Simulation summary

SevenNet-l3i5 (machine-learned potential) predicts that Pd10YNa (space group P6/mmm, hexagonal) (remark: without LO-TO splitting) has a highest phonon wavenumber at q = 0 (without LO–TO splitting) of 256 1/cm.

MACE-MPA-0 (machine-learned potential) gives FeLiN (space group P6_3mc, hexagonal) (-1.5% uniaxial strain along [0001]) (remark: doubtful: it relaxed to a cell whose proportions differ from the given one's by over 8%; without LO-TO splitting) a highest phonon wavenumber at q = 0 (without LO–TO splitting) of 440 1/cm.

EAM (force field) predicts that NiWMo (space group P3m1, trigonal) (remark: without LO-TO splitting) has a highest phonon wavenumber at q = 0 (without LO–TO splitting) of 211 1/cm.

PET-OMAD-S (machine-learned potential) gives ilmenite NaSbO3 (space group R-3, rhombohedral) (+1.2% biaxial strain in the (0001) plane) (remark: without LO-TO splitting) a highest phonon wavenumber at q = 0 (without LO–TO splitting) of 615 1/cm.

DFT (PBE) gives defect chalcopyrite In2HgSe4 (+1.5% biaxial strain in the (001) plane) (remark: without LO-TO splitting) a highest phonon wavenumber at q = 0 (without LO–TO splitting) of 196 1/cm.

DFT-LDA gives Al2GaInO6 (space group R3, rhombohedral) (remark: without LO-TO splitting) a highest phonon wavenumber at q = 0 (without LO–TO splitting) of 702 1/cm.

PET-OMat-S (machine-learned potential) gives Fe3CoPt3 (space group Cm) (remark: without LO-TO splitting) a highest phonon wavenumber at q = 0 (without LO–TO splitting) of 243 1/cm.

DFT (PBEsol) gives KNbO3 (space group Pm-3m) (remark: without LO-TO splitting) a highest phonon wavenumber at q = 0 (without LO–TO splitting) of 487 1/cm. Experimentally, it has a highest zone-centre phonon of 815 cm⁻¹ (cubic, 1180 K, LO3 mode, IR reflectance).

PET-OMat-S (machine-learned potential) predicts that In2CuAgNi4 (space group Pm, monoclinic) (remark: without LO-TO splitting) has a highest phonon wavenumber at q = 0 (without LO–TO splitting) of 231 1/cm.

DFT (PBE) predicts that CuLu3S3Te2 (space group P-62m, hexagonal) (remark: without LO-TO splitting) has a highest phonon wavenumber at q = 0 (without LO–TO splitting) of 351 1/cm.

PBE+D3(BJ) predicts that 1T-TiSe2 (space group P-3m1) (+0.5% biaxial strain in the (0001) plane) (remark: without LO-TO splitting) has a highest phonon wavenumber at q = 0 (without LO–TO splitting) of 309 1/cm.

SevenNet-l3i5 (machine-learned potential) gives LiSbOSe (space group R3m, rhombohedral) (remark: without LO-TO splitting) a highest phonon wavenumber at q = 0 (without LO–TO splitting) of 304 1/cm.

DFT (PBE) predicts that t-ZrO2 (+1.5% biaxial strain in the (110) plane) (remark: without LO-TO splitting) has a highest phonon wavenumber at q = 0 (without LO–TO splitting) of 609 1/cm. Experiment gives unstrained ZrO2 (tetragonal, P42/nmc) a highest zone-centre phonon of 648 cm⁻¹ (powder, Raman spectroscopy).

PET-MAD-S 1.6 (machine-learned potential) gives NiCu2 (space group I4/mmm) (+1.6% biaxial strain in the (001) plane) (remark: without LO-TO splitting) a highest phonon wavenumber at q = 0 (without LO–TO splitting) of 250 1/cm.

SevenNet-l3i5 (machine-learned potential) predicts that BeCu4O6 (space group R-3m) (remark: without LO-TO splitting) has a highest phonon wavenumber at q = 0 (without LO–TO splitting) of 613 1/cm.

DFT (PBEsol) gives Fe3RuSi4 (space group R3, rhombohedral) (+0.5% biaxial strain in the (0001) plane) (remark: without LO-TO splitting) a highest phonon wavenumber at q = 0 (without LO–TO splitting) of 476 1/cm.

PET-MAD-S 1.6+D3(BJ) (machine-learned potential) predicts that Al2Ga2InP5 (space group Cm, monoclinic) (remark: without LO-TO splitting) has a highest phonon wavenumber at q = 0 (without LO–TO splitting) of 444 1/cm.

DFT (r2SCAN) gives Ga2CaAs2 (space group R-3m, rhombohedral) (+2% uniaxial strain along [11-20]) (remark: without LO-TO splitting) a highest phonon wavenumber at q = 0 (without LO–TO splitting) of 284 1/cm.

DFT (r2SCAN) gives AlGa2SbAs2 (space group P3m1, trigonal) (remark: without LO-TO splitting) a highest phonon wavenumber at q = 0 (without LO–TO splitting) of 371 1/cm.

DFT (PBEsol) gives zinc-blende GaAs (space group F-43m, cubic) (-2% biaxial strain in the (110) plane) (remark: without LO-TO splitting) a highest phonon wavenumber at q = 0 (without LO–TO splitting) of 276 1/cm. As measured, unstrained GaAs (F-43m) has a highest zone-centre phonon of 269.1 cm⁻¹ (polycrystal, 295 K, micro-Raman).

DFT (PBEsol) predicts that hexagonal Li3P (space group P63/mmc) (+1% biaxial strain in the (0001) plane) (remark: without LO-TO splitting) has a highest phonon wavenumber at q = 0 (without LO–TO splitting) of 488 1/cm.

DFT-LDA gives SiGe (space group Pmma, orthorhombic) (+1% biaxial strain in the (010) plane) (remark: without LO-TO splitting) a highest phonon wavenumber at q = 0 (without LO–TO splitting) of 478 1/cm. Experimentally, Si0.5Ge0.5 (diamond-type random alloy, Fd-3m) has a highest zone-centre phonon of 490 cm⁻¹ (film, 300 K, Raman scattering).

GFN1-xTB (tight binding) predicts that SiC (space group P-6m2, hexagonal) (+3.6% biaxial strain in the (0001) plane) (remark: without LO-TO splitting) has a highest phonon wavenumber at q = 0 (without LO–TO splitting) of 711 1/cm. When unstrained SiC (3C (zinc blende), F-43m) is measured, the highest zone-centre phonon is 797.5 cm⁻¹ (292 K, FTIR reflectance).

MACE-MPA-0 (machine-learned potential) predicts that AlScLa2O6 (space group P-6m2, hexagonal) (remark: without LO-TO splitting) has a highest phonon wavenumber at q = 0 (without LO–TO splitting) of 819 1/cm.